HSEsol gives Li2BaGeSTeSe2 in Cm (in the unit cell of Li2BaSiSTeSe2) a calculated smallest direct gap of 1.872 eV.

r2SCAN+rVV10 gives Pt2TaTe6 in C2/m a density of 8.924 g/cm³, a mean distance to the nearest neighbour of 2.719 Å, a lattice constant a of 14.16 Å, a lattice constant b of 3.948 Å, a lattice constant c of 9.113 Å and a β of the conventional cell of 102.5 °.

r2SCAN meta-GGA gives trigonal barium disilicide in P-3m1 (uniaxial strain ε = -0.8% along [11-20]) a lattice constant a of 4.054 Å, a lattice constant c of 5.386 Å, a density of 4.215 g/cm³, a mean distance to the nearest neighbour of 2.724 Å, a shortest distance from Si to its first shell of neighbours of 2.430 Å and a longest distance from Si to its first shell of neighbours of 2.439 Å. Experiment gives BaSi2 (high-pressure form, EuGe2 type, P-3m1) a density of 4.26 g/cm³. Experiment gives unstrained BaSi2 (P-3m1) a = 4.061, c = 5.293 Å (polycrystal, powder XRD).

SCAN predicts that WRh2Al in P4/mmm has a formation energy of -0.73 eV/atom.

r2SCAN meta-GGA gives Cs2LiRhF6 in P-3m1 a volume of 17.1 Å³/atom.

HSE06 hybrid DFT predicts that Co4FePtNi12 in P-1 (uniaxial strain ε = -2% along [100]) has a magnetic moment of 1.15 μB/atom.

DFT (PBEsol) gives YPd2Tl3 in P6/mmm a density of states within about 0.2 eV of the Fermi level of 0.455 states/eV per atom, a shear modulus (Hill average) of 30.42 GPa, a Young's modulus (Hill average) of 81.86 GPa, an elastic constant C11 of 114.0 GPa, an elastic constant C12 of 67.63 GPa and an elastic constant C13 of 71.19 GPa.

r2SCAN meta-GGA gives IrCoRhAl4 in Amm2 a volume of 14.1 Å³/atom.

r2SCAN meta-GGA gives a sheet of InGa2TeSe2 (+3% uniaxial strain in its plane, at right angles to a shortest lattice vector) (remark: doubtful) an ionization potential of 5.46 eV.

DFT (PBEsol) gives VFe in Imma a formation energy of -0.13 eV/atom.

rVV10 predicts that C8H14O4 in P1 (pressurized to 1 GPa) has a calculated band gap of 4.95 eV.

DFT-LDA predicts that Ti2Pt2In in P4/mbm has a reflectance at 589 nm of 59.62 %, an extinction coefficient at 589 nm of 3.781, a refractive index at 193 nm of 1.087 and an extinction coefficient at 193 nm of 2.539.